Simulation summary

TaNi₆Sn (Pmm2); DFT-r2SCAN; ΔE_f: -0.19 eV per atom
cubic Ca₃PCl₃; r2SCAN+rVV10; ΔE_f: -2.37 eV per atom
antiperovskite Ca3SnO (Pm-3m), (110) surface, another cut; r2SCAN+rVV10 (remark: may be polar); γ_surf: 1.54 J m-2
rock-salt YN (Fm-3m), (100) surface; r2SCAN+rVV10; ionization potential (IP): 3.39 eV
LaIrZnSn2 (P4/nmm); DFT-r2SCAN; net magnetization: 0.00 μB/atom
TiV₂C (I4/mmm); r2SCAN+rVV10; cell volume per atom: 11.8 A^3/atom
ScCuZnP₂ (P3m1); DFT-HSE06; computed E_g (direct): 1.07 eV
NdMg₂Rh (Cmcm); DFT-r2SCAN; cell volume per atom: 22.3 A^3/atom
CaPbGe2Cl14 (P-31c); vdW-DF-cx; net magnetization: 0.00 μB/atom
Ra2Ca2Bi2O (Imm2); r2SCAN+rVV10; crystal density: 6.70 g/cm³; energy relative to competing phases: 162 meV per atom; cohesive energy E_c: 3.80 eV per atom
Cu2O, doped with 10^17.5 cm⁻³ Na, grown at 450 °C with anion share 1; our DFT code (r2SCAN) (remark: an upper limit); log10 of the compensating charge density in cm⁻³: 12
4H-SnS2 (P63mc), (10-10) surface; r2SCAN+rVV10; γ_surf: 0.57 J m-2
CsCu₂NbTe₄ (Ama2), interstitial H; r2SCAN+rVV10, against HSE06's band edges; donor energy level below the bottom of the conduction band: 0.89 eV; acceptor level position above E_v: 0.77 eV; energy separation between the deepest defect level and the nearest band edge: 0.77 eV
Ba3Al2Si2H4 (R-3m); r2SCAN+rVV10; net magnetization: 0.00 μB/atom
HfAuGa (P6̄m2), (0001) face; DFT-r2SCAN; γ_surf: 1.69 J m-2
KCoO₂ (P4/nmm); r2SCAN+rVV10; cell volume per atom: 13.9 A^3/atom; vs measured: volume = 14.36 Å³/atom (diffraction)
CuScO₂:Mg ([Mg] = 10^19.85 cm⁻³, growth temperature 1100 °C, anion share 0.7, Cu share 0); VASP (PBEsol with hybrid band edges); decimal logarithm of the hole number density per cubic centimetre: 17.46; dopant chemical potential relative to saturation: -0.385 eV
dimer-reconstructed surface with H–Si–Si(O)(O)–H units, strained by −0.5 percent; Quantum ESPRESSO (PBE, equivalent core); ΔE_B(Si 2p) of the left atom: 0.41 eV; Si 2p CLS (right atom): 2.52 eV
PbAlF₅ (C2/c); DFT-HSE06; computed band-gap energy: 6.79 eV
NaNi₂MnO₆ (C222₁); r2SCAN+U; ΔE_f: -1.36 eV per atom
PdPtSn₂ (P3̄m1); DFT-r2SCAN; ΔE_f: -0.56 eV per atom
K₅AlS₄ (I4̄); DFT-r2SCAN; crystal density: 1.85 g/cm³; cohesive energy E_c: 3.34 eV per atom
Ca₂SmRu₂ (C2/m); DFT-r2SCAN; crystal density: 5.48 g/cm³; density of states at the Fermi energy: 0.667 per eV per atom
CuScS₂ (P2/m); DFT-HSE06; computed band-gap energy: 1.61 eV; vs measured: CuScS2 (P3m1): band gap = 2.05 eV (powder, diffuse reflection spectroscopy)